First-principles data

[r2SCAN meta-GGA] Mg3Sb2 in P-3m1, -2.25% biaxial strain in the (0001) plane, other dimensions held (remark: without LO-TO splitting): highest zone-center phonon frequency = 266 cm-1
[BLYP] AgNaBr2 in P4/mmm, #123 (remark: without LO-TO splitting): highest zone-center phonon frequency = 144 cm-1
[revPBE] HfO2 in P4_2/nmc, #137 (remark: without LO-TO splitting): highest zone-center phonon frequency = 639 cm-1; vs experiment: HfO2 (P21/c): highest zone-centre phonon 773 cm⁻¹ (Raman scattering)
[PET-MAD-S 1.6+D3(BJ) (machine-learned potential)] AlB5N5P in Cm (remark: without LO-TO splitting): highest zone-center phonon frequency = 1411 cm-1